First-principles data

Ta3NbS8 (tantalum niobium sulfide), nanosheet by DFT-r2SCAN => density of states within about 0.4 eV of the Fermi energy 0.564 states/eV per atom, highest Γ-point phonon frequency of the simulation cell 398.3 1/cm
La2Pt3AuSi4 (lanthanum platinum gold silicide) (Amm2, No. 38) by PET-OMat-S (machine-learned potential) => enthalpy of formation -0.96 eV/atom
low cristobalite (silica), (001) face, 7.0 Å film by DFT-r2SCAN (remark: doubtful: it includes the strain energy of another functional's geometry) => surface energy per unit area 2.21 J m-2; vs observed: SiO2 (phase not stated): mean surface energy = 0.3 J/m²
Ge2Sn3SiN8 (Pm, No. 6), C-on-N substitution (site 3 of 8), 6.25% C by DFT-r2SCAN => cell length a 8.428 Å, length of lattice vector b 3.232 Å, lattice parameter c 8.453 Å, doped-site bond distance d_avg, averaged over the 3 nearest neighbours 1.937 Å, ΔV_atom/V_atom 0.949 %
rutile zinc fluoride (P4_2/mnm, No. 136) by SevenNet-0 (machine-learned potential) => mean atomic volume 12.2 Å³ per atom; vs observed: volume = 11.56 Å³/atom (293 K, diffraction)
TiMo3N2 (titanium molybdenum nitride) (Imm2, No. 44), (010) face, 4.2 Å film by DFT-PBEsol => density of states within about 0.2 eV of the Fermi energy 0.736 states/eV per atom
BiSb3Se3Te3 (Cm, No. 8), nanosheet, 1 layer by PBE+D3(BJ) => energy of cleavage 0.41 J m-2
MnSiSb2 (P3m1, No. 156) by DFT (LDA) => density of states within about 0.2 eV of the Fermi energy 0.579 states/eV per atom, Fermi-surface average of vF 3.461 10⁵ m/s, DOS spin polarization near EF -46.26 %, max. atomic spin moment ms 3.100 μB
SrCaBr4 (strontium calcium bromide) (R-3m, No. 166), (11-20) face, 5.2 Å film by DFT-PBE => ionization potential 6.22 eV
Cd3ZnSSe3 (Cm, No. 8) by DFT-PBEsol => smallest interatomic separation 2.421 Å
(0001)-oriented rh-indium oxide surface, 4.8 Å film by DFT-PBE => ionization potential 5.55 eV; vs observed: In2O3 (Ia-3): ionisation energy = 8.15 eV
Zn2SSe (P3m1, No. 156), neutral vacant Zn site (site 4 of 6), 48-atom cell, from the pure elements by DFT-PBE (remark: doubtful: it includes the strain energy of another functional's geometry) => energy of formation 3.26 eV
(010)-oriented Zr2NbCN2 surface (Imm2, No. 44), 4.5 Å film by SevenNet-l3i5 (machine-learned potential) => surface energy per unit area 1.40 J m-2
MnP (manganese phosphide) (Pnma, No. 62), (100) face, 7.7 Å film by RPBE => density of states within about 0.2 eV of the Fermi energy 0.722 states/eV per atom, DOS spin polarization near EF -9.00 %, max. atomic spin moment ms 2.313 μB
Sn2S3Se (P3m1), As substituting for S (site 3 of 3), 1 in 12 by PBEsol+D3(BJ) (remark: doubtful) => net magnetic moment of the simulation cell (spin only) 0.035 μB, max. atomic spin moment ms 0.007 μB
Sr2CoH6 (strontium cobalt hydride) (Fm-3m, No. 225), (111) face, 12.9 Å film by DFT (LDA) (remark: doubtful: it includes the strain energy of another functional's geometry) => surface energy per unit area 0.73 J m-2